Calculated properties

1. scandium aluminum oxide (ScAlO3) (R32), Si_Al, 1 in 8: GGA-PBEsol lattice parameter a 5.073 Å, c 13.47 Å, average distance from the impurity site to the 6 nearest atoms 1.841 Å, volume change per atom -0.533 %
2. tetragonal PbTiO3, N_O (1-fold site), under +0.5% of biaxial strain in the (001) plane, 16.7% N: GGA-PBE lattice parameter a 3.861 Å, c 4.611 Å, mean dopant–nearest-neighbour distance 1.862 Å, volume change per atom -2.367 %
3. Pb2WO5 (C2/m): r²SCAN lattice parameter a 14.28 Å, b 5.835 Å, c 7.382 Å; vs measured: a = 14.213, b = 5.801, c = 7.348 Å (single crystal, 297 K, single-crystal X-ray diffraction, on the paper's own axes)
4. Cs2PbCdCl6 (P4/mmm), S substituting for Cl (next to 1 Cd and 1 Pb), 1 in 24: GGA-PBE lattice parameter a 7.758 Å, c 5.612 Å, average distance from the impurity site to the 2 nearest atoms 2.650 Å, volume change per atom -0.184 %